Calculated properties

1. monoclinic GeS (P21/m): DFT-LDA (remark: doubtful: it relaxed to a cell whose proportions differ from the given one's by over 8%) volume per atom 18.6 Å³/atom; vs measured: GeS (Pnma): volume = 20.48 Å³/atom (diffraction)
2. tetragonal CuCd2InSe4 (I-42m): PET-OMAD-S+D3(BJ) (machine-learned potential) elastic stiffness c44 24.53 GPa, polycrystalline Poisson's ratio ν (Hill average) 0.376, longitudinal sound velocity vl (polycrystalline) 3.751 km s⁻¹, speed of sound (shear waves, polycrystal) 1.673 km s⁻¹, Debye temperature from elastic wave velocities 191.8 K
3. tetragonal Co2PdGeSi2 (P4/mmm): GGA-PBEsol magnetization M 0.16 Bohr magnetons per atom
4. Cu3Au-type TiIr3, P = 4 GPa: TPSS volume per atom 14.2 Å³/atom; vs measured: TiIr3 (Pm-3m) at ambient pressure: volume = 14.21 Å³/atom (diffraction)
5. orthorhombic TiAlMo5 (Fmm2), P = 6 GPa: EAM (force field) volume per atom 15.6 Å³/atom
6. trigonal La3TiAl2O9 (P-3m1), P = 3 GPa: r2SCAN meta-GGA N(E) within ~0.4 eV of EF 0.235 states/eV per atom, near-EF spin polarization 80.74 %, maximum site-projected spin moment 0.699 μB
7. SrMoO4 (I41/a), at 16 GPa: DFT-LDA (remark: doubtful) hole effective mass (harmonic mean over directions) 2.041 m_0
8. tetragonal FePd2Ag (P4/mmm): SevenNet-0 (machine-learned potential) (remark: doubtful: it relaxed to a cell whose proportions differ from the given one's by over 8%) ΔHf -0.09 eV per atom
9. tetragonal Ti2Fe2Rh2ZnAl (P-4m2): PET-OMat-S (machine-learned potential) lowest q = 0 optical phonon frequency ν_opt (minus sign if imaginary) 126.4 cm^-1
10. SrCuMnGe2 (I-4m2), +1% uniaxial strain along [001]: DFT-LDA volume per atom 17.7 Å³/atom
11. skippenite (Bi2Se2Te) (R-3m): evGW0@r2SCAN calculated band gap Eg 1.10 eV; vs measured: Bi2Se2Te (alloy, R-3m): band gap = 0.25 eV (ARPES at 10-80 K)
12. monoclinic Cu2GaAlSe4 (C2): r2SCAN meta-GGA relative energy vs. I-42m ordering -12.23 meV per atom
13. orthorhombic ZnSnAsP (I212121): HSE06 hybrid DFT electron effective mass m* 0.07 m_0
14. orthorhombic C10H4F2O2Se (Pnma): SevenNet-l3i5+D3(BJ) (machine-learned potential) (remark: without LO-TO splitting) highest-frequency Γ mode without LO–TO splitting 3339 cm^-1
15. monoclinic InGa4P2N2Sb (Cm), P = 5 GPa: GGA-PBEsol calculated band gap Eg 0.00 eV
16. monoclinic SrSe2 (C2/c): HSE06 hybrid DFT (remark: doubtful: it includes the strain energy of another functional's geometry) ΔHf -1.46 eV per atom